Calculated properties

rhombohedral ordered Ga<sub>0.8</sub>Al<sub>0.2</sub>P (No. 160) (shear strain of +6.75% between the [11-20] and [1-100] directions) was studied in HSE06, where its computed smallest direct gap equals 2.372 eV.

monoclinic HfTaNb<sub>2</sub>N<sub>4</sub> (No. 10) (at 5 gigapascals) was studied in LDA, where its cell volume per atom equals 10.4 Å³/atom.

Within SevenNet-0 (machine-learned potential), trigonal MgCu<sub>3</sub>O<sub>4</sub> (No. 156) is found to have a ΔH<sub>f</sub> of -1.00 eV atom⁻¹.

51R-SiC was studied in EDIP (force field), where its cell volume per atom equals 10.4 Å³/atom. When it is measured, the volume is 10.34 Å³/atom (51-layer polytype, diffraction).

La2CoFeO6 (P4/mmm) was studied in LDA+U, where its electronic density of states near the Fermi level (within about 0.2 eV) equals 0.217 states/eV per atom, its spin polarisation near the Fermi level equals -26.27 % and its largest atomic spin magnetic moment equals 4.109 μ_B.

monoclinic ordered Ta<sub>0.5</sub>Nb<sub>0.5</sub>C (No. 8) (uniaxial strain ∥ [001]: +0.5%) was studied in PBEsol, where its computed energy band gap equals 0.00 eV.

Within LDA, orthorhombic ordered W<sub>0.25</sub>Mo<sub>0.75</sub>Te<sub>2</sub> (No. 25) is found to have a computed smallest direct gap of 0.877 eV.

TaWMo2N4 (P3m1) (-1% uniaxial strain along [0001]) was studied in PET-OMat-S (machine-learned potential), where its cell volume per atom equals 10.3 Å³/atom.

Within WC, MgZnAsCl (P3m1) (remark: doubtful: it includes the strain energy of another functional's geometry) is found to have a ΔH<sub>f</sub> of -0.49 eV atom⁻¹.

tetragonal Sr<sub>2</sub>TiSnO<sub>6</sub> (No. 123) was studied in PBE, where its computed smallest direct gap equals 2.376 eV.

cubic Fe<sub>3</sub>AlB (No. 221) was studied in LAK (remark: doubtful), where its cell volume per atom equals 12.1 Å³/atom.

monoclinic Ga<sub>3</sub>AlAsP<sub>2</sub>Sb (No. 6) was studied in LDA (remark: doubtful: it includes the strain energy of another functional's geometry), where its relative energy E<sub>rel</sub> (reference: Pmm2 ordering) equals -11.58 meV/atom.

monoclinic ordered Si<sub>0.25</sub>Ge<sub>0.75</sub>O<sub>2</sub> (No. 5) (uniaxial strain ∥ [100]: +3%) was studied in optB88-vdW, where its computed smallest direct gap equals 3.742 eV.

Within MACE-MPA-0 (machine-learned potential), monoclinic MnFePt<sub>2</sub>Ni<sub>4</sub> (No. 12) (uniaxial strain ∥ [001]: +2.25%) is found to have a strain energy per atom of 4.758 meV/atom and an applied uniaxial stress (σ > 0 for tension) of 5.136 GPa.

orthorhombic Pb<sub>2</sub>ZrTiO<sub>6</sub> (No. 44) was studied in PBE (remark: doubtful: it includes the strain energy of another functional's geometry), where its ΔH<sub>f</sub> equals -2.35 eV atom⁻¹.

Within r2SCAN+D4, trigonal InGaSSe (No. 156) (biaxial ε<sub>∥</sub> = +3.6%, (0001) plane) (remark: without LO-TO splitting) is found to have a maximum zone-center phonon frequency (no LO-TO splitting) of 287 cm^-1.